Calculated properties

[r2SCAN] ordered Ba0.5Ca0.5F2 (P4/mmm): theoretical band gap = 6.8 eV
[r2SCAN+rVV10] Y6As3TeSe2 (C2/m): width of hyperbolic range = 0.00 eV, mean interband ε2 from 800 to 2500 nm = 4.0
[r2SCAN] SnGaEu (P63/mmc): volume = 27 Å³/atom; vs lab value: volume = 26.69 Å³/atom (292 K, diffraction)
[HSE06] NaPdSnO4 (Imma): theoretical least direct gap = 2.14 eV
[r2SCAN+rVV10] Ba2GeBi2 (P21/c): mean Bader charge (Ba) = 1.27 e, mean Bader charge (Ge) = -0.34 e, mean Bader charge (Bi) = -1.10 e
[r2SCAN] Re3K2C2N2Se5 (P21/c): energy of formation = -0.6 eV/atom
[r2SCAN] BaGaSn3 (I4mm): mean Bader basin volume (Ba) = 29.2 Å³, mean Bader basin volume (Ga) = 22.8 Å³, mean Bader basin volume (Sn) = 32.0 Å³
[r2SCAN+U shifted to the HSE06 gap] Nb2Co2O7 (C2/m): onset of direct absorption at 1 per μm = 4.03 eV, theoretical onset above band gap = 0.26 eV, onset of direct absorption at 10 per μm = 4.44 eV, direct absorption at 589 nm = 0.00 per μm, efficiency of an ideal solar cell 0.5 μm thick by direct absorption = 0.0 %